Formula & Space group & System & Method & Remark & Result & expt. \\
\hline
Sc3RuPt2 & - & (10-10) film, about 12 Å thick ({211} on the underlying cubic axes), with Cu for the outermost Pt & r²SCAN & - & work function 3.45 eV & - \\
Hf3Nb3B4 & Amm2 & - & PBEsol & - & heat of formation -0.61 eV atom⁻¹ & - \\
ordered Ge0.75Si0.25 & P2_1/m & +2% biaxial strain in the (001) plane ({10-10} of the parent hexagonal lattice) & PBEsol & - & lattice parameter a 6.656 Å; b-axis lattice constant 4.041 Å; c lattice constant 6.788 Å & - \\
rhombohedral BiAlO3 & R3c & - & r²SCAN & - & theoretical largest E_g near the Fermi energy 3.385 eV; theoretical HOMO-LUMO energy gap ΔE_HL 3.385 eV & - \\
VWSn & I4/mmm & substitutional Ta on the vanadium site (Ta_{V}), 1-in-10 replacement & r²SCAN & - & lattice parameter a 3.192 Å; c lattice constant 21.37 Å; mean distance between the dopant and its 13 nearest neighbours 2.937 Å; atomic volume change ΔΩ/Ω_0 1.140 % & - \\
MgTiN2(11-20) surface & R-3m & 10.5 Å thick film & HISS & - & electron affinity (EA) 2.77 eV & - \\
Ag2CdSiS4(100) surface & I-42m & 13.8 Å thick film & HSE06 & - & theoretical E_g^dir 1.708 eV & bulk Ag2CdSiS4 (Pmn21): band gap 2.56 eV (powder, diffuse reflectance) \\
Ti3Nb3GeSi2(10-10) surface & P-62m & 11.8 Å thick film & r²SCAN & - & theoretical band gap 0.00 eV & - \\
NaBe4As3 & R-3m & neutral O interstitial (O_{i}), supercell size: 32 atoms & PBEsol & - & theoretical largest E_g near the Fermi energy 0.473 eV; theoretical HOMO-LUMO energy gap ΔE_HL 0.473 eV & - \\
Sc5CoGa4(110) surface & P4/mmm & 6.8 Å thick film & PBEsol & - & work function 3.95 eV & - \\
ZrNbV4 & F-43m & - & vdW-DF-cx & - & density of states within about 0.4 eV of the Fermi energy 1.571 states/eV per atom & - \\
InAl5Te3Se3 & Cm & - & rev-vdW-DF2 & - & heat of formation -0.51 eV atom⁻¹ & - \\
TaNbO5 & Pm & neutral Ta vacancy, 28-atom cell & PBEsol & - & mean radial displacement of the defect's first coordination shell (positive outward) 0.122 Å; maximum host-atom displacement Δr_max 0.581 Å & - \\
B2 VRu & Pm-3m & substitutional Sb on the vanadium site (Sb_{V}), 1-in-16 replacement & PBEsol & - & density of states within about 0.4 eV of the Fermi energy 1.424 states/eV per atom; degree of spin polarisation around E_F 23.93 %; M_tot per cell 8.143 Bohr magnetons; maximum local spin moment 0.638 Bohr magnetons & - \\
Mo2SSe2Te & Cm & sheet, 1 layer & LDA & doubtful & E_vac − E_VBM 5.23 eV & - \\
NaCuZrS3 & Cmcm & substitutional Ag on the Cu site (AgCu), 1-in-6 replacement & HSE06 & - & substitutional energy 1.05 eV & - \\
SrLa2P & R3m & - & MACE-MPA-0 (machine-learned potential) & - & bulk elastic modulus 28 GPa & - \\
Li3RhH4 & Cmcm & neutral H vacancy (VH) (site 2 of 2), supercell size: 48 atoms & vdW-DF & - & M_tot per cell 1 Bohr magnetons; maximum local spin moment 0.451 Bohr magnetons & - \\
LaCo2BP & I4mm & - & MS-B86bl & - & density of states within about 0.4 eV of the Fermi energy 0.547 states/eV per atom & - \\
EuGa & C2/m & - & PBEsol & - & lattice parameter a 10.55 Å; b-axis lattice constant 6.907 Å; c lattice constant 5.286 Å; crystallographic density D_x 7.702 g/cm³; average nearest-neighbor distance 2.921 Å; cell angle beta (conventional cell) 97.09 degrees & - \\
W3Ge & Pm-3n & neutral H interstitial (H_{i}), W-rich environment, 32 atoms per supercell & vdW-DF2 & doubtful: it includes the strain energy of another functional's geometry & formation energy E_f 1.86 eV & - \\
Sr2ZnHg2Al & P-6m2 & - & AM05 & doubtful: the cell and its end members may not have kept one structure & mixing energy relative to Sr2Zn3Al and Sr2Hg3Al in the P-6m2 structure -36.55 meV atom⁻¹ & - \\
Zr4GaC3 & P6_3/mmc & - & LDA & - & density of states within about 0.4 eV of the Fermi energy 0.249 states/eV per atom & - \\
BaRhTeO6 & P312 & - & MACE-MPA-0 (machine-learned potential) & - & Voigt–Reuss–Hill shear modulus 35.95 GPa; VRH-averaged elastic modulus E 94.65 GPa; elastic stiffness constant C11 172.9 GPa; elastic stiffness constant C12 82.57 GPa; elastic stiffness constant C13 45.88 GPa; elastic stiffness constant C33 111.6 GPa & - \\
MgCd2STe2(010) surface & Cm & 11.0 Å thick film & HSE06 & - & surface energy σ 0.29 J m-2 & - \\
InGa3TeSe3 & P1 & neutral Ga vacancy (site 1 of 6), 32-atom cell, from the pure elements & r2SCAN+D3(BJ)-ATM+SOC & doubtful: it includes the strain energy of another functional's geometry & formation energy E_f 2.04 eV & - \\
Zr6CoCl15 & Im-3m & neutral Cl vacancy (VCl) (site 1 of 2), supercell size: 44 atoms & HSE06 & - & theoretical largest E_g near the Fermi energy 1.101 eV; M_tot per cell 1 Bohr magnetons; maximum local spin moment 0.741 Bohr magnetons & - \\
Ta6C5N & Amm2 & - & r²SCAN & - & heat of formation -0.44 eV atom⁻¹ & - \\
La2AlSi(110) surface & P2_1/m & 10.0 Å thick film & r²SCAN & - & density of states within about 0.2 eV of the Fermi energy 0.602 states/eV per atom & - \\
Au5Ag2Cu & C2/m & neutral Au vacancy (VAu) (next to 8 Au and 4 Cu), vs. pure elements, 32 atoms/cell & PBEsol & - & formation energy E_f 0.71 eV & - \\
MoPAs & C2/m & (110) surface, 5.9 Å film & PBEsol & - & work function 4.79 eV & - \\
Cs2AgCuBr5Cl & I4mm & - & PBEsol & - & volume 29.6 Å3/atom & - \\